Simulation summary

| compound | symmetry | theory | computed band gap [eV] | experimental value |
|---|---|---|---|---|
| Ag₂HfO₃ | #12 | HSE06 | 2.70 | - |
| CsTiTaO₅ | #62 | HSE06 | 5.05 | - |
| Zn₂NCl | #164 | HSE06 | 1.27 | Zn2NCl (Pna21): band gap = 3.21 eV |
| CaB₆ | #221 | r2SCAN | 0.00 | band gap = 1.0 eV |
| Sc2Ga4O9 | P63/mcm | HSE06 | 4.53 | - |
| Hf₂RuPb | #129 | r2SCAN | 0.00 | - |
| Li₂CuI₃ | #36 | r2SCAN | 3.16 | - |
| Hf26N35 | C2/m | r2SCAN | 0.00 | - |